First-principles data

ZnCdTl2F6 (space group P4/mmm), +2.4% biaxial strain in the (001) plane; r2SCAN; cell volume per atom 16.1 Å3/atom
Zr3MgAs (space group Pm-3m); LDA; cell volume per atom 24.2 Å3/atom
ZrAuIn (space group P63mc); r2SCAN; cell volume per atom 21.1 Å3/atom
BeCdSSe (space group Pmn21), +2.4% biaxial strain in the (001) plane; PBEsol; cell volume per atom 21.0 Å3/atom
CuLaBaS2Te (space group Cmcm); PET-MAD-S 1.6 (machine-learned potential); cell volume per atom 29.8 Å3/atom
Tl2KRbS2 (space group Pm); LDA; cell volume per atom 30.2 Å3/atom
GaNb5 (space group Cmmm); OFR2; cell volume per atom 17.1 Å3/atom
WZrHf2N4 (space group P3m1); MACE-MPA-0 (machine-learned potential); cell volume per atom 11.4 Å3/atom
TiZrGe2O8 (space group Immm), at 5 GPa; SCAN0; cell volume per atom 10.1 Å3/atom
ZrCaK2S4 (space group P2/m); r2SCAN+D3(BJ)-ATM; cell volume per atom 24.4 Å3/atom
alpha-tin monosulfide (space group Pnma), at 4.5 GPa; PET-OMAD-S (machine-learned potential); cell volume per atom 21.3 Å3/atom [measured: SnS (Pnma) at ambient pressure: volume 24.19 Å³/atom (diffraction)]
NiNb5 (space group P4/mmm); r2SCAN; cell volume per atom 16.8 Å3/atom [measured: NiNb5 (Fd-3m): volume 16.44 Å³/atom (diffraction)]